First-principles data

Fe<sub>6</sub>C<sub>3</sub>N<sub>2</sub> in R-3m, under 6 GPa pressure by MGGAC → calculated band gap 0.0 eV
AlBPSb in Pm by SCAN → reflectance R at λ = 589 nm 33.87 %, refractive index at 589 nm 3.768, extinction coefficient at 589 nm 0.240, refractive index at 193 nm 1.426, extinction coefficient at 193 nm 2.846
MgLa<sub>2</sub>CoO<sub>6</sub> in R-3, uniaxially strained by +1.6% along [0001] by PBEsol → calculated band gap 0.0 eV
MnZnF4 in P-1 by SOGGA11 (remark: not the ground state) → maximum local spin moment 4.652 μ_B
Ta2FeSi2 in P4/mbm by HSE06 (remark: doubtful: it includes the strain energy of another functional's geometry) → formation enthalpy -0.3 eV/atom
Fe2AlB2 in Cmmm by MS-PBEl → magnetization M 0.6 μ_B/atom [observed: net moment 0.48 μB/atom (at 2 K, by magnetometry, on a single crystal)]
Cu<sub>4</sub>Cd<sub>2</sub>HfSnS<sub>8</sub> in Amm2, uniaxially strained by -0.8% along [100] by r2SCAN → calculated lowest direct bandgap 0.752 eV
C<sub>5</sub>H<sub>5</sub>NO<sub>3</sub>S in P2<sub>1</sub>/c, under 6 GPa pressure by HSE03 → calculated lowest direct bandgap 3.900 eV, hole effective mass (harmonic mean over directions) 2.526 m0